Computed values

monoclinic CdPb₂Te₃ (space group C2) | PBEsol | cell volume per atom: 32.7 A^3/atom
trigonal NiCuSn₂ (space group P-3m1) | SevenNet-0 (machine-learned potential) | cell volume per atom: 18.4 A^3/atom
monoclinic InGa₃AlNAs₄ (space group Cm) | r2SCAN | cell volume per atom: 20.7 A^3/atom
cubic HgSO₄ (mercuric sulfate) (space group F-43m) | PBE | cell volume per atom: 25.6 A^3/atom; vs experiment: HgSO4 (Pmn21): volume 12.65 Å³/atom (diffraction)
ZrMoN2 (space group P4/mmm) | r2SCAN | cell volume per atom: 11.1 A^3/atom
VNbO4 (space group Pc) | CHGNet 0.3.0 (machine-learned potential) | cell volume per atom: 11.7 A^3/atom
orthorhombic Pb₄Sn₂Ta₂O₁₃ (space group Imm2) | PBEsol | cell volume per atom: 14.2 A^3/atom
rock salt yttrium antimonide, pressurized to 2 GPa | LAK | cell volume per atom: 30.1 A^3/atom; vs experiment: YSb (Fm-3m) at ambient pressure: volume 29.28 Å³/atom (diffraction)
cubic NbNiSi (space group F-43m), pressurized to 4.5 GPa | revTPSS | cell volume per atom: 14.4 A^3/atom
trigonal HfTiSi₂C₄ (space group P3m1), +1.5% equibiaxial strain in (0001) | PET-OMAD-S (machine-learned potential) | cell volume per atom: 12.6 A^3/atom
trigonal Sn₃O (space group P312) | PBEsol | cell volume per atom: 22.3 A^3/atom
hexagonal Sn₂CGe (space group P6₃mc), +2% equibiaxial strain in (0001) | LDA | cell volume per atom: 21.5 A^3/atom
RbAu3NI (space group P3m1) | PET-OMAD-S (machine-learned potential) | cell volume per atom: 28.9 A^3/atom
monoclinic Ti₃PdSi₄ (space group Pm), +2% equibiaxial strain in (001) | PBEsol | cell volume per atom: 14.7 A^3/atom
orthorhombic Zr₃NbTi₄Si₈ (space group Pmm2), +1.6% equibiaxial strain in (001) | MACE-MPA-0 (machine-learned potential) | cell volume per atom: 16.3 A^3/atom
GeSi3 (space group Cm), +0.75% uniaxial strain along [100] | GFN1-xTB (tight binding) | cell volume per atom: 22.6 A^3/atom
orthorhombic K₃RbSeTe₄ (space group Imm2) | PBE | cell volume per atom: 43.4 A^3/atom
tetragonal ZrTiC₂ (space group P4/mmm) | PBEsol | cell volume per atom: 11.4 A^3/atom
monoclinic Ga₃AlO₆ (space group Cm), -0.75% [001] uniaxial strain | GFN1-xTB (tight binding) | cell volume per atom: 11.1 A^3/atom
monoclinic SnSi₂N₄ (space group P2₁/m) | PBEsol | cell volume per atom: 12.3 A^3/atom
hexagonal HfZr (space group P-6m2) | LDA | cell volume per atom: 21.3 A^3/atom
galena (lead sulfide) (space group Fm-3m) | AM05 | cell volume per atom: 25.8 A^3/atom; vs experiment: volume 25.98 Å³/atom (200 K, diffraction)
W (tungsten) | PBEsol | cell volume per atom: 15.7 A^3/atom; vs experiment: volume 15.85 Å³/atom (diffraction)
ZnTe (space group P63mc) | PET-MAD-S 1.6 (machine-learned potential) | cell volume per atom: 28.5 A^3/atom; vs experiment: ZnTe (F-43m): volume 28.22 Å³/atom (diffraction)
antiperovskite Sr₃NSb (space group Pm-3m) | PBEsol | cell volume per atom: 27.0 A^3/atom
HfWSe5 (space group I4mm) | PET-MAD-S 1.6 (machine-learned potential) | cell volume per atom: 39.6 A^3/atom
beta-copper(I) chloride, -1% [11-20] uniaxial strain | PBE+D4 | cell volume per atom: 19.1 A^3/atom; vs experiment: unstrained CuCl (P63mc): volume 21.25 Å³/atom (diffraction)
monoclinic La₄Y₂O₉ (space group C2/m) | MACE-MPA-0 (machine-learned potential) | cell volume per atom: 15.7 A^3/atom
CaCo2P2 (space group I4/mmm) | PBE | cell volume per atom: 14.2 A^3/atom
trigonal Ga₈N₅As₃ (space group P3m1) | rev-vdW-DF2 | cell volume per atom: 17.9 A^3/atom
cubic Cd₃P₂ (cadmium phosphide) (space group Ia-3) | r2SCAN | cell volume per atom: 23.7 A^3/atom; vs experiment: Cd3P2 (Pn-3m): volume 22.25 Å³/atom (diffraction)
orthorhombic ZrTaTi₂Si₄ (space group Pmm2), pressurized to 12 GPa | revTPSS | cell volume per atom: 14.3 A^3/atom